Simulation summary

[GGA-PBE] ZnSnS2 (#187): calculated lowest direct band-gap energy E_dir = 0.587 eV
[CHGNet 0.3.0 (machine-learned potential)] FeB (#62), uniaxial strain ∥ [100]: -4.5%: atomic volume = 8 Å³ per atom; vs expt.: unstrained FeB (Pnma): volume = 8.23 Å³/atom (300 K, diffraction)
[DFT-LDA] Sn2SO5 (C2/m) (remark: doubtful: it includes the strain energy of another functional's geometry): E_f = -1.6 eV atom⁻¹
[GGA-PBEsol] SnSi3O8 (#10): harmonic average of the effective mass of holes over crystal directions = 1.319 mₑ
[GGA-PBEsol] Ti3Al (#194), sheared by +1.2% between the [0001] and [1-100] axes: strain energy = 0.448 meV atom⁻¹, shearing stress = 0.754 GPa
[SevenNet-l3i5 (machine-learned potential)] InGaSe2 (#123): E_f = -0.4 eV atom⁻¹
[MACE-MPA-0 (machine-learned potential)] W2VCrN4 (#25), uniaxial strain ∥ [100]: -1%: strain energy = 1.308 meV atom⁻¹, uniaxial stress (tension positive) = -4.544 GPa
[GGA-PBEsol] Ni4GeSi3 (#6), uniaxial strain ∥ [001]: +0.75%: D(E) averaged from about 0.2 eV below to about 0.2 eV above EF = 0.274 states/eV per atom
[GGA-PBE] Cu2InGaO4 (#164), biaxial ε∥ = +2.4%, (0001) plane: atomic volume = 13 Å³ per atom
[GGA-PBE] Cs2CuInBr6 (#139): crystallographic density Dx = 4.376 g/cm^3, mean distance to the closest neighbouring atom = 2.824 Å, lattice parameter along the a axis = 8.118 Å, c-axis lattice parameter = 10.64 Å, avg. NN distance at the Cu site (6 neighbors) = 2.822 Å
[HSEsol] TiSiO4 (#187): calculated bandgap = 5.8 eV
[GFN1-xTB (tight binding)] Ti2CN (#59), uniaxial strain ∥ [100]: +1.6%: strain energy = 2.443 meV atom⁻¹, uniaxial stress (tension positive) = 4.931 GPa
[GGA-PBE] TiO2 (#62): calculated lowest direct band-gap energy E_dir = 3.145 eV; vs expt.: TiO2 (anatase, I41/amd): smallest direct gap = 3.5 eV
[SevenNet-l3i5 (machine-learned potential)] YHF2 (P4/mmm): E_f = -2.8 eV atom⁻¹
[SevenNet-l3i5 (machine-learned potential)] RbKMg2F6 (#123) (remark: without LO-TO splitting): maximum zone-center phonon frequency (no LO-TO splitting) = 426 1/cm
[MACE-MPA-0 (machine-learned potential)] CsBa2AsCl2 (#187), uniaxial strain ∥ [11-20]: +2.25%: atomic volume = 40 Å³ per atom